DFT results

When SnS2 in Fd-3m is calculated with r2SCAN+D3(BJ), the volume is 23 Å³/atom. When Zn2CdS2Se in I-4m2 (at 2 GPa) is calculated with DFT (r2SCAN), the volume is 22 Å³/atom. When ZnBe3SeTe3 in Pm (-2% biaxial strain in the (100) plane) is calculated with PET-OMAD-S (machine-learned potential), the volume is 22 Å³/atom. When SnSi5 in P3m1 is calculated with SCAN, the volume is 22 Å³/atom. We ran MACE-MPA-0 (machine-learned potential) on SnMg3O in Pm-3m and found that its volume is 16 Å³/atom. When ZnHgO2 in I-42d is calculated with DFT (r2SCAN), the volume is 14 Å³/atom. In the lab, In2Ba2O5 (Ima2) shows a volume of 16.97 Å³/atom (diffraction). When brownmillerite In2Ba2O5 is calculated with PET-MAD-S 1.6 (machine-learned potential), the volume is 17 Å³/atom. We ran DFT (r2SCAN) on Al4Zr3Hf in Cm and found that its volume is 19 Å³/atom. We ran BLYP on Ga3MgCa2 in R-3m and found that its volume is 23 Å³/atom. When Ga2Ge2O7 in C2/m is calculated with SevenNet-0 (machine-learned potential), the volume is 12 Å³/atom. We ran r2SCAN+D3(BJ)-ATM on In4P3Sb in Amm2 and found that its volume is 28 Å³/atom. When ZnRb2GeSe4 in I-42m (-2% biaxial strain in the (100) plane) is calculated with BEEF-vdW, the volume is 30 Å³/atom. When HfTeHBr in Cm is calculated with optB88-vdW, the volume is 21 Å³/atom. When Sn2CaSrS4 in P2/m is calculated with hybrid DFT (HSE06), the volume is 25 Å³/atom. We ran HSE06+D3(BJ) on Sc3BiSe4Cl4 in Cm and found that its volume is 25 Å³/atom. We ran PET-MAD-S 1.6 (machine-learned potential) on Hg2Cd2SSe3 in Pm and found that its volume is 28 Å³/atom.